Computed values

MnZn3 (P4/mmm), +0.8% biaxial strain in the (001) plane; PET-OMat-S (machine-learned potential); average volume per atom: 13 Å^3/atom [experiment: unstrained MnZn3 (Pm-3m): volume = 14.38 Å³/atom (diffraction)]
In3P2As (I-4m2); GFN1-xTB (tight binding); average volume per atom: 27 Å^3/atom